Calculated properties

wurtzite GaP, +1.6% equibiaxial strain in (10-10) by PBE => computed band gap 1.26 eV [observed: GaP (P63mc): band gap 2.19 eV (nanostructure, film, 10 K, photoluminescence excitation)]